DFT results

1. C2IKN2 [C2/m, monoclinic]: DD-RSH-CAM computed minimum direct band gap 8.089 eV
2. fcc Xe [Fm-3m, cubic]: sX-LDA computed minimum direct band gap 6.758 eV, hole effective mass (harmonic mean over directions) 1.552 m₀; vs expt.: band gap = 9.3 eV (fcc)
3. MgPbSnTe3 [Imm2, orthorhombic], +2% biaxial strain in the (100) plane: HSE06 computed minimum direct band gap 1.247 eV, strain energy 6.186 meV atom⁻¹, average of the two in-plane principal stresses (tension taken as positive) 1.550 GPa
4. Ba2F6Zn [I4/mmm, tetragonal]: DD-r2SCANH computed minimum direct band gap 10.69 eV, 50th-percentile optical transition energy 18.61 eV
5. SiTe [C2, monoclinic], -0.5% uniaxial strain along [100]: HISS computed minimum direct band gap 1.360 eV
6. BrCl3O4Pb4Sr2 [P1, triclinic], -3% biaxial strain in the (001) plane, other dimensions held: GW (G0W0 from r2SCAN) computed minimum direct band gap 3.416 eV
7. C18H18Br2N2O2 [P-1, triclinic], at 1 GPa: mTASK computed minimum direct band gap 4.456 eV
8. AlInSe2 [I-42d, tetragonal]: PBEsol0 computed minimum direct band gap 2.881 eV
9. Ga2SrTe4 [Cccm, orthorhombic]: AM05 computed minimum direct band gap 0.544 eV; vs expt.: Ga2SrTe4 (I4/mcm): band gap = 0.93 eV (powder, 295 K, diffuse reflectance)
10. C7H8S [P21], at 6 GPa: HSE06+D3 computed minimum direct band gap 4.444 eV
11. MgAg2SnSe4 [I-42m], +0.75% biaxial strain in the (110) plane: HSE06 computed minimum direct band gap 1.048 eV, strain energy 0.694 meV atom⁻¹, average of the two in-plane principal stresses (tension taken as positive) 0.551 GPa
12. C26H10N4 [P-1], at 8 GPa: EV93 computed minimum direct band gap 0.408 eV
13. Al3Ga3N2P4 [P3m1, trigonal], -3.6% biaxial strain in the (11-20) plane: PBE0 computed minimum direct band gap 1.374 eV, strain energy 34.45 meV atom⁻¹, average of the two in-plane principal stresses (tension taken as positive) -9.189 GPa
14. S7SeSn2Ti2 [P3m1, trigonal], on the lattice of Hf2Sn2S7Se: rVV10 computed minimum direct band gap 0.251 eV
15. Ba2O8Si3 [P2_1, monoclinic], +1.5% biaxial strain in the (001) plane, other dimensions held: HSEsol+SOC computed minimum direct band gap 6.070 eV
16. SeZn [R3m, rhombohedral], +1.5% biaxial strain in the (0001) plane: HSE06 computed minimum direct band gap 2.223 eV; vs expt.: unstrained SeZn (F-43m): band gap = 2.8 eV (0 K)